Computed values

Al3Co4Hf (space group P4/mmm, no. 123), Nb at the Hf position, 1 in 4 | r2SCAN | lattice constant a 4.130 Å | lattice constant c 5.815 Å | mean distance from the doped site to its 8 nearest neighbours 2.530 Å | change in volume per atom -0.429 %
Sn2ZnTm (space group P4/nmm, no. 129) | PBEsol | lattice constant a 4.358 Å | lattice constant c 9.386 Å | density 8.789 g/cm³ | mean distance to the nearest neighbour 2.955 Å | shortest distance between two atoms 2.810 Å
Ga2In3PSb4 (space group Imm2, no. 44) | r2SCAN | lattice constant a 4.411 Å | lattice constant b 4.424 Å | lattice constant c 31.38 Å | density 5.434 g/cm³ | mean distance to the nearest neighbour 2.683 Å | shortest distance between two atoms 2.514 Å
Cu4Sr2GeAs3 (space group C222, no. 21) | r2SCAN | lattice constant a 6.011 Å | lattice constant b 6.012 Å | lattice constant c 10.23 Å
Ga5Ni4Ru (space group P4/mmm, no. 123) | r2SCAN | lattice constant a 2.954 Å | lattice constant c 14.07 Å | density 9.257 g/cm³ | mean distance to the nearest neighbour 2.511 Å | shortest distance between two atoms 2.497 Å
Au2Yb (space group I4/mmm, no. 139), Ta at the Yb position, 1 in 9 | r2SCAN | lattice constant a 3.689 Å | lattice constant c 8.967 Å | mean distance from the doped site to its 10 nearest neighbours 2.887 Å | change in volume per atom -2.392 %
Ag4BaSb2 (space group P4_2/mnm, no. 136) | r2SCAN | lattice constant a 8.634 Å | lattice constant c 4.561 Å | density 7.934 g/cm³ | mean distance to the nearest neighbour 2.945 Å | shortest distance between two atoms 2.863 Å
TiCoPtCu (space group Pmmm) | PBEsol | lattice constant a 3.513 Å | lattice constant b 3.711 Å | lattice constant c 3.896 Å
ZnCu3Au4 (space group C2/m, no. 12), Pd at the Cu position (next to 8 Au and 4 Zn), 1 in 12 | PBEsol | lattice constant a 5.619 Å | lattice constant b 5.624 Å | lattice constant c 7.898 Å | mean distance from the doped site to its 12 nearest neighbours 2.775 Å | change in volume per atom 0.784 %
zircon-type VScO4 (space group I4_1/amd, no. 141), Y at the Sc position, 1 in 6 | r2SCAN | lattice constant a 6.846 Å | lattice constant c 6.138 Å | mean distance from the doped site to its 8 nearest neighbours 2.322 Å | change in volume per atom 2.276 %
Ru2MgGe2 (space group P4/mbm, no. 127) | r2SCAN | lattice constant a 7.126 Å | lattice constant c 2.925 Å
Mo3W2Nb4 (space group P-3m1, no. 164) | r2SCAN | lattice constant a 4.544 Å | lattice constant c 8.374 Å
ZnCu2SiSe4 (space group Pmn2_1, no. 31), Cd at the Zn position, 1 in 4 | r2SCAN | lattice constant a 7.805 Å | lattice constant b 6.784 Å | lattice constant c 6.481 Å | mean distance from the doped site to its 4 nearest neighbours 2.641 Å | change in volume per atom 1.513 %
GaIn3As4 (space group Cm, no. 8), Pb at the Ga position (site 1 of 2), 1 in 6 | r2SCAN | lattice constant a 7.401 Å | lattice constant b 4.273 Å | lattice constant c 27.95 Å | mean distance from the doped site to its 4 nearest neighbours 2.824 Å | change in volume per atom 1.659 %
SnCaO3 (space group R-3, no. 148) | HSE06 | lattice constant a 5.492 Å | lattice constant c 15.33 Å; vs experiment: a = 5.487, c = 15.287 Å (diffraction)
Fe2Pt5Ni3 (space group P4/mmm), Ir substituting for Pt (site 2 of 3), 10% Ir | r2SCAN | lattice constant a 2.710 Å | lattice constant c 18.23 Å | mean distance from the doped site to its 12 nearest neighbours 2.631 Å | change in volume per atom -0.424 %